r2SCAN gives cubic PtFe15 [#221] a N(E) within ~0.4 eV of E_F of 0.657 states/eV per atom, a near-E_F spin polarization of -59.19 % and a highest spin moment of any atom of 2.814 μ_B. PBEsol predicts that rhombohedral SrCoCuZn [#160] has a formation energy per atom of 0.04 eV per atom. HSE06 gives orthorhombic Ta2Ni3PdAu2 [#72] (Ibam chemical order, 50% hetero-pairs) a calculated band gap of 0.00 eV. HSE06 gives orthorhombic Cd3CaO4 [#65] ((001)-plane biaxial strain: +0.5%) a lattice parameter a of 6.711 Å, a b of 9.514 Å, a c of 3.353 Å, a density of 6.846 g/cm³, a mean nearest-neighbor separation of 2.371 Å and a min. Cd–1NN distance of 2.372 Å. N12 gives tetragonal Mg5NiIn [#123] a volume per atom of 19.9 A^3/atom. PBEsol predicts that trigonal Lu9Al3O2 [#164] (constrained to the Sc9Al3O2 lattice) has a N(E) within ~0.4 eV of E_F of 0.617 states/eV per atom. BEEF-vdW predicts that monoclinic InNbO4 [#9] (remark: doubtful: it includes the strain energy of another functional's geometry) has a formation energy per atom of -2.23 eV per atom. r²SCAN+D3(BJ) gives Si2HCl5 [P21/c] (remark: without LO-TO splitting) a highest phonon wavenumber at q = 0 (without LO–TO splitting) of 2278 cm⁻¹. MACE-MPA-0 (machine-learned potential) gives K2Li2CuPdS4 [Cm] a lowest Γ-point phonon frequency excluding acoustic modes (imaginary reported as negative) of 25.48 cm⁻¹. PBEsol gives trigonal PdRu6Sn4 [#156] (under 3 GPa pressure) a volume per atom of 16.3 A^3/atom. AM05 predicts that tetragonal Ni6CuAgIn4 [#139] has a N(E) within ~0.4 eV of E_F of 0.552 states/eV per atom. rVV10 predicts that monoclinic C8H18N4O6 [#14] (under 0.5 GPa pressure) has a volume per atom of 7.9 A^3/atom. Experimentally, C8H18N4O6 (P21/c) at ambient pressure has a volume of 8.67 Å³/atom (100 K, diffraction). PBEsol predicts that Cu2PbS2Te [Imm2] (at 1.5 GPa) (remark: doubtful) has a b of 13.41 Å and a c of 5.157 Å. SOGGA11 gives hexagonal Mn3GeN2 [#194] a formation energy per atom of -0.27 eV per atom. HSE06 gives La2Zr2O7 [Fd-3m] (+2% biaxial strain in the (001) plane, other dimensions held) a calculated band gap of 5.58 eV. r2SCAN gives hexagonal In4SiC4 [#186] a volume per atom of 15.6 A^3/atom. HSE06 gives monoclinic Nb2PdTe4 [#12] a calculated band gap of 0.00 eV. PBEsol gives rhombohedral In2BiSe [#166] (remark: doubtful) an energy relative to the C2/m ordering of 21.20 meV atom⁻¹. N12 gives monoclinic Zr2Nb4Mo2Si3Ge [#5] a formation energy per atom of -0.67 eV per atom. HSE06 predicts that orthorhombic Lu3CP [#63] has a lowest Γ-point phonon frequency excluding acoustic modes (imaginary reported as negative) of 57.32 cm⁻¹. N12 gives Al7PSb6 [I-4m2] (+0.5% uniaxial strain along [100]) a volume per atom of 27.2 A^3/atom. r2SCAN predicts that Tl2ZnS2 [Ibam] has a density of 6.808 g/cm³, a mean nearest-neighbor separation of 2.698 Å, a lattice parameter a of 6.697 Å, a b of 12.75 Å, a c of 6.151 Å and a mean Tl-site bond distance (CN = 10) of 3.410 Å. B1WC predicts that trigonal SnSeO [#144] ((0001)-plane biaxial strain: -1%) has a calculated band gap of 2.05 eV. r²SCANh predicts that Al5PSb4 [I-4] (at 3 GPa) has a calculated E_g^dir of 2.219 eV.